{"compound": "MgCdZnSe3", "space_group": "Imm2", "method": "r²SCAN", "remark": "without LO-TO splitting", "top zone-centre optical mode [cm⁻¹]": 311}
{"compound": "CaZn₂O₃", "space_group": "Immm", "system": "cell parameters taken from SrZn₂O₃", "method": "SevenNet-0 (machine-learned potential)", "G_VRH [GPa]": 25.36, "polycrystalline Young's modulus (Hill) [GPa]": 69.51, "VRH Poisson's ratio": 0.370, "longitudinal acoustic velocity (polycrystalline average) [km/s]": 5.094, "transverse sound velocity vt of the polycrystalline aggregate [km/s]": 2.311, "Debye temperature ΘD from the average sound velocity [K]": 332.0}
{"compound": "Cu₆ZnO₈", "space_group": "Fm-3m", "system": "uniaxial strain ε = -1.5% along [111]", "method": "SevenNet-l3i5 (machine-learned potential)", "energy relative to the unstrained structure [meV atom⁻¹]": 0.641, "applied uniaxial stress (σ > 0 for tension) [GPa]": -1.085}
{"compound": "RbKNaAuF₆", "space_group": "F-43m", "method": "GGA-PBEsol", "cell volume per atom [Å³/atom]": 16.3}
{"compound": "YSiTe₃", "space_group": "P-31m", "method": "HSE06+D3", "calculated smallest valence-to-conduction band gap at the same k-point [eV]": 1.735}
{"compound": "Zr₄VC₃N₂", "space_group": "R-3m", "method": "PET-OMat-S (machine-learned potential)", "ΔHf [eV atom⁻¹]": -1.19}
{"compound": "MnNi₆Zn", "space_group": "P4/mmm", "method": "vdW-DF", "remark": "doubtful: it includes the strain energy of another functional's geometry", "ΔHf [eV atom⁻¹]": -0.08}
{"compound": "ZrVSe₄", "space_group": "P2/m", "method": "rev-vdW-DF2", "cell volume per atom [Å³/atom]": 22.3}
{"compound": "V₆GePb", "space_group": "Pm-3", "system": "at p = 6 GPa", "method": "optB88-vdW", "D(E) averaged from about 0.2 eV below to about 0.2 eV above EF [states/eV per atom]": 1.528}
{"compound": "Nb4Mo3Ru", "space_group": "Pmmm", "method": "GGA-PBEsol", "cell volume per atom [Å³/atom]": 16.0}
{"compound": "Ta₂O₅", "space_group": "Cmmm", "experiment": "Ta2O5 (Amm2): band gap = 4.0 eV (powder, diffuse reflectance)", "method": "DSH", "calculated smallest valence-to-conduction band gap at the same k-point [eV]": 5.272}
{"compound": "Ti₃Hf₃C₄", "space_group": "P3m1", "method": "HSE03", "D(E) averaged from about 0.2 eV below to about 0.2 eV above EF [states/eV per atom]": 0.267}
{"compound": "PuCo₃", "space_group": "R-3m", "system": "+1.5% (0001) biaxial strain", "experiment": "unstrained PuCo3 (PuNi3 type, R-3m): a = 5.003, c = 24.42 Å", "method": "GGA-PBEsol", "remark": "doubtful", "lattice parameter a [Å]": 4.881, "c [Å]": 23.66, "mass per unit volume [g/cm3]": 12.88, "mean distance to the closest neighbouring atom [Å]": 2.505, "minimum distance from Pu to its nearest neighbors [Å]": 2.805, "maximum first-shell Pu–neighbour separation r_max [Å]": 3.325}
{"compound": "LaCoSi₂", "space_group": "Cmcm", "method": "r²SCAN", "remark": "doubtful", "ΔHf [eV atom⁻¹]": -0.71}
{"compound": "Pt₅Pd₃", "space_group": "R-3m", "method": "BEEF-vdW", "D(E) averaged from about 0.2 eV below to about 0.2 eV above EF [states/eV per atom]": 2.108}
{"compound": "CaAl2P2", "space_group": "R-3m", "method": "PET-OMAD-S (machine-learned potential)", "C44 [GPa]": 40.57, "VRH Poisson's ratio": 0.230, "longitudinal acoustic velocity (polycrystalline average) [km/s]": 7.178, "transverse sound velocity vt of the polycrystalline aggregate [km/s]": 4.251, "Debye temperature ΘD from the average sound velocity [K]": 508.6}
{"compound": "CaZrSiGeO₇", "space_group": "P1", "system": "-0.8% (001) biaxial strain", "method": "GLLB-SC", "calculated band gap [eV]": 8.10}
{"compound": "BeHg₃Se₂Te₂", "space_group": "Pmm2", "method": "SG4", "ΔHf [eV atom⁻¹]": -0.18}
{"compound": "GdAg₂In", "space_group": "Fm-3m", "method": "HSE", "D(E) averaged from about 0.2 eV below to about 0.2 eV above EF [states/eV per atom]": 0.275, "spin polarization around the Fermi energy [%]": -15.73, "largest on-site spin moment [Bohr magnetons]": 7.120}
{"compound": "Ba2CN2Cl2", "space_group": "C2/m", "method": "HSE", "remark": "doubtful: it includes the strain energy of another functional's geometry", "ΔHf [eV atom⁻¹]": -1.71}
{"compound": "tetragonal LaVO4", "space_group": "I41/amd", "system": "+2% uniaxial strain along [100], other dimensions held", "experiment": "unstrained LaVO4 (monoclinic monazite, P21/c): band gap = 3.5 eV (powder)", "method": "SOGGA", "calculated band gap [eV]": 3.01}
{"compound": "Sc2Cu2GeSiSb2", "space_group": "P-4m2", "method": "GGA-PBEsol", "lowest q = 0 optical phonon frequency ν_opt (minus sign if imaginary) [cm⁻¹]": 70.33}
{"compound": "C₂H₇N₃O₂", "space_group": "P-1", "system": "at p = 4 GPa", "method": "r2SCAN+D4", "effective mass of electrons [m0]": 2.81}
{"compound": "BaPdPt2O6", "space_group": "Cmmm", "system": "on the lattice of SrPdPt2O6", "method": "r²SCAN", "D(E) averaged from about 0.2 eV below to about 0.2 eV above EF [states/eV per atom]": 0.170, "G_VRH [GPa]": 44.95, "polycrystalline Young's modulus (Hill) [GPa]": 126.4, "transverse sound velocity vt of the polycrystalline aggregate [km/s]": 2.144, "Debye temperature ΘD from the average sound velocity [K]": 312.5}